Computed values

According to r²SCAN, Ag2In3Bi (Fmm2) (remark: without LO-TO splitting) has an ω_max(Γ) of 149 cm-1.
In the lab, ZrS2 (1T trigonal (phase I), P-3m1) shows a highest zone-centre phonon of 332.7 cm⁻¹ (powder, Raman scattering). According to GGA-PBEsol, orthorhombic ZrS2 (Pca21) (remark: without LO-TO splitting) has an ω_max(Γ) of 377 cm-1.